Calculated properties

At the r2SCAN meta-GGA level, rhombohedral Al4Si4C7 (No. 166) shows a rigidity modulus of 157 GPa and an elastic modulus (E) of 371 GPa.
At the r2SCAN meta-GGA level, tetragonal Mn4RhSiB2 (No. 140) shows a rigidity modulus of 107 GPa and an elastic modulus (E) of 256 GPa.
According to r2SCAN meta-GGA, zircon-type ScVO4 (I41/amd) has a rigidity modulus of 47 GPa and an elastic modulus (E) of 129 GPa.
According to r2SCAN+U, In3MoO6 (P1) has a rigidity modulus of 42 GPa and an elastic modulus (E) of 116 GPa.
According to r2SCAN meta-GGA, TiO2-II (No. 60) has a rigidity modulus of 94 GPa and an elastic modulus (E) of 247 GPa. Experimentally, TiO2 (phase not stated) has a Young's modulus of 280 GPa (typical, dense ceramic). Experimentally, TiO2 (rutile, P42/mnm) has a shear modulus of 112.04 GPa (single crystal, 298 K, Hill average from single-crystal constants, ultrasonic pulse).
At the r2SCAN+U level, tetragonal Mg30CoAlO32 (No. 123) shows a rigidity modulus of 131 GPa and an elastic modulus (E) of 313 GPa.
At the r2SCAN+rVV10 level, trigonal MnAl3PS4 (No. 156) shows a rigidity modulus of 28 GPa and an elastic modulus (E) of 72 GPa.
At the r2SCAN meta-GGA level, monoclinic B4C (No. 9) shows a rigidity modulus of 210 GPa and an elastic modulus (E) of 491 GPa. In experiments on B4C (R-3m), the shear modulus is 185 GPa (ceramic, density 2.50 g/cm3, ultrasonic velocity) and the Young's modulus is 450 GPa (technical ceramic).
At the r2SCAN meta-GGA level, orthorhombic HfRh2Sn2 (No. 59) shows a rigidity modulus of 41 GPa and an elastic modulus (E) of 112 GPa.
According to r2SCAN+rVV10, orthorhombic MoAgAsS (No. 31) has a rigidity modulus of 35 GPa and an elastic modulus (E) of 95 GPa.
At the r2SCAN+U level, monoclinic LiV8O12 (No. 9) shows a rigidity modulus of 61 GPa and an elastic modulus (E) of 163 GPa.
At the r2SCAN meta-GGA level, cubic ZrCoNi4 (No. 216) shows a rigidity modulus of 97 GPa and an elastic modulus (E) of 250 GPa.
At the r2SCAN meta-GGA level, trigonal ZrMnBe2B2 (No. 164) shows a rigidity modulus of 123 GPa and an elastic modulus (E) of 298 GPa.
At the r2SCAN+rVV10 level, AgI (F-43m) shows a rigidity modulus of 4 GPa and an elastic modulus (E) of 12 GPa. Experiment gives AgI (β, P63mc) a shear modulus of 4.4 GPa and a Young's modulus of 12 GPa.
According to r2SCAN meta-GGA, Heusler Co2FeGe (Fm-3m) has a rigidity modulus of 103 GPa and an elastic modulus (E) of 265 GPa.
According to GGA-PBEsol, orthorhombic MnFeB2 (No. 59) has a rigidity modulus of 173 GPa and an elastic modulus (E) of 433 GPa.
According to r2SCAN meta-GGA, Mg6Ti8N7 (P-31m) has a rigidity modulus of 60.9 GPa and an elastic modulus (E) of 154 GPa.
At the r2SCAN meta-GGA level, AuCu3-type LaSn3 shows a rigidity modulus of 24 GPa and an elastic modulus (E) of 64 GPa. As measured, it has a Young's modulus of 64 GPa (nanoindentation).
According to r2SCAN meta-GGA, SnGe7P16 (P2/m) has a rigidity modulus of 15 GPa and an elastic modulus (E) of 35 GPa.
According to r2SCAN meta-GGA, Zn3RuO4 (I4/mmm) has a rigidity modulus of 62 GPa and an elastic modulus (E) of 168 GPa.
At the r2SCAN meta-GGA level, cubic LiCo2Ge (No. 225) shows a rigidity modulus of 105 GPa and an elastic modulus (E) of 248 GPa.
At the r2SCAN meta-GGA level, BaO (F-43m) shows a rigidity modulus of 9 GPa and an elastic modulus (E) of 25 GPa. When BaO (cubic, Fm-3m) is measured, the shear modulus is 36 GPa (single crystal, 298 K, Hill average from single-crystal moduli).
At the r2SCAN+rVV10 level, tetragonal Ag2CdGeTe4 (No. 121) shows a rigidity modulus of 13 GPa and an elastic modulus (E) of 37 GPa.
According to r2SCAN meta-GGA, tetragonal PdAu (No. 141) has a rigidity modulus of 47 GPa and an elastic modulus (E) of 129 GPa.
At the r2SCAN+rVV10 level, trigonal Sr2AuCdSnBi (No. 156) shows a rigidity modulus of 29 GPa and an elastic modulus (E) of 71 GPa.
At the r2SCAN meta-GGA level, orthorhombic Ba3B17O4 (No. 31) shows a rigidity modulus of 125 GPa and an elastic modulus (E) of 294 GPa.
According to r2SCAN meta-GGA, orthorhombic Nd2Mn2AlGeSi2 (No. 38) has a rigidity modulus of 64 GPa and an elastic modulus (E) of 154 GPa.
According to r2SCAN meta-GGA, cubic Fe3Ir4Ga (No. 229) has a rigidity modulus of 94 GPa and an elastic modulus (E) of 252 GPa.
At the r2SCAN+U+rVV10 level, Cu2OF2 (C2/c) shows a rigidity modulus of 30 GPa and an elastic modulus (E) of 84 GPa.
At the r2SCAN+U+rVV10 level, tetragonal Ba2Pb2NiFe2O8 (No. 139) shows a rigidity modulus of 37 GPa and an elastic modulus (E) of 91 GPa.
According to r2SCAN meta-GGA, hexagonal Ni2VSi (No. 194) has a rigidity modulus of 92 GPa and an elastic modulus (E) of 238 GPa.
At the r2SCAN meta-GGA level, Mn2Al5 (P63/mmc) shows a rigidity modulus of 74 GPa and an elastic modulus (E) of 180 GPa.